DFT results

Compound  Space group  System  Method  Remark  Result  observed
VSiC₂  P6₃mc, no. 186  -  vdW-DF-cx  -  mean density of states in a window of roughly ±0.2 eV centred on E_F 0.495 states/eV per atom  -
sodium lanthanum titanate  I-42m, no. 121  -  DFT-HSE06  -  calculated lowest direct band-gap energy E_dir 3.473 eV  -
SrMg₂Al  P4/mmm, no. 123  -  PBEsol+D3  -  mean density of states in a window of roughly ±0.2 eV centred on E_F 0.633 states/eV per atom  -
titanium monosilicide  Cmmm, no. 65  +3% equibiaxial strain in (001), other strain components zero  DFT-PBE  -  mean nearest-neighbor separation 2.678 angstrom; min. Si–1NN distance 2.678 angstrom; largest Si–ligand distance in the first coordination shell 2.877 angstrom  -
spinel CdCr2Se4  Fd-3m  -  DFT-PBEsol  doubtful: it includes the strain energy of another functional's geometry  formation energy per atom -0.5 eV per atom  -
RbAgCuBr₄  P4₂/mmc, no. 131  -  DFT-r2SCAN  -  density 3.912 g/cm^3; mean nearest-neighbor separation 2.625 angstrom; unit-cell parameter a 7.236 angstrom; cell length c 9.349 angstrom  -
ordered Al₀.₅In₀.₅GaO₃  Cm, no. 8  lattice fixed to that of ScInGa₂O₆  rSCAN  -  calculated band gap E_g 2.2 eV  -
Li2TaNbO6  C2/m  -  MACE-MPA-0 (machine-learned potential)  -  atomic volume 13 Å3/atom  -
ordered W₀.₅Mo₀.₅S₂  P-6m2, no. 187  -  B3PW91  -  calculated band gap E_g 1.8 eV  W0.5Mo0.5S2 (alloy, P63/mmc): band gap = 1.4 eV (photoluminescence at ambient conditions)
stannic oxide  -  atomically thin sheet, lattice fixed to that of PtO₂  r²SCAN+rVV10  -  ionization potential (IP) 9.0 eV  -
Ga₄NPAs₂  C2, no. 5  -  GFN1-xTB (tight binding)  -  atomic volume 20 Å3/atom  -
InP  P-6m2  -  GFN1-xTB (tight binding)  -  atomic volume 21 Å3/atom  InP (F-43m): volume = 25.27 Å³/atom (diffraction)
PtCoGeSi  Pmn21  -  MACE-MPA-0 (machine-learned potential)  -  K_0 174 GPa  -
ordered Mg₀.₄Zn₀.₆O  I-4m2, no. 119  +1.5% axial strain in the [001] direction  DFT-PBEsol  doubtful: the differences between the cells may be largely numerical noise or rounding  electron band mass 0.23 m₀  -
GeHfO₄  P-42₁m, no. 113  -  MACE-MPA-0 (machine-learned potential)  -  lowest zone-center optical phonon frequency (negative if imaginary) 104.6 cm^-1  -
VMoN₂  P-6m2, no. 187  -  PET-OMAD-S (machine-learned potential)  -  formation energy per atom -1.0 eV per atom  -
ordered BaZr₀.₅Ti₀.₅O₃  Pmm2, no. 25  (010)-plane biaxial strain: +0.5%  RPBE  -  calculated band gap E_g 2.4 eV  unstrained BaZr0.5Ti0.5O3 (alloy, Pm-3m): band gap = 3.3 eV (diffuse reflectance)
Co3Pt2Cu3Al8  Pmm2  -  SevenNet-0 (machine-learned potential)  -  formation energy per atom -0.6 eV per atom  -
KMnB₃O₆  P-1, no. 2  -  DFT-r2SCAN  -  largest atomic spin magnetic moment 4.520 μ_B  -
MgGeN2  P21/c  -  DFT-HSE06  -  calculated lowest direct band-gap energy E_dir 3.732 eV  MgGeN2 (Pna21): band gap = 4.28 eV (film, optical transmittance)
C15 ZrMo₂  -  (001)-plane biaxial strain: +0.8%  EAM (force field)  -  atomic volume 18 Å3/atom  unstrained ZrMo2 (Fd-3m): volume = 18.20 Å³/atom (diffraction)
Co3Fe  Pm-3m  -  DFT-PBEsol  without LO-TO splitting  highest-frequency Γ mode without LO–TO splitting 305 cm^-1  -
SnZnO2  P4mm  -  r²SCAN+rVV10  -  electron band mass 0.52 m₀  -
BTO  C222₁, no. 20  +0.5% axial strain in the [001] direction  WC  -  calculated lowest direct band-gap energy E_dir 2.146 eV  unstrained BaTiO3 (tetragonal, P4mm): smallest direct gap = 3.05 eV (single crystal, 298 K, from k^2 extrapolation, optical absorption edge)
La₂YLuO₆  Pm, no. 6  -2% axial strain in the [001] direction  MACE-MPA-0+D3(BJ) (machine-learned potential)  -  atomic volume 15 Å3/atom  -
AuLiGa  F-43m, no. 216  -  DFT-PBEsol  -  atomic volume 18 Å3/atom  -
SrAl₂HfO₆  I-42m, no. 121  -  MACE-MPA-0 (machine-learned potential)  -  formation energy per atom -3.2 eV per atom  -
InScPI  P-6m2, no. 187  -  rev-vdW-DF2  -  calculated band gap E_g 0.0 eV  -
ordered Cd₀.₂₅Hg₀.₃₇₅Zn₀.₃₇₅S  P3m1, no. 156  -  HSE06@PBE  -  calculated band gap E_g 1.2 eV  -
GeSe  -  sheet  HSE03  -  ionization potential (IP) 4.4 eV  -
Mo₂TiCrN₄  P2/m, no. 10  -  DFT-r2SCAN  -  atomic volume 10 Å3/atom  -
Fe₃Co₂Ni  P-3m1, no. 164  (0001)-plane biaxial strain: +2.25%  DFT-PBEsol  -  strain component in the direction normal to (0001) -1.246 %  -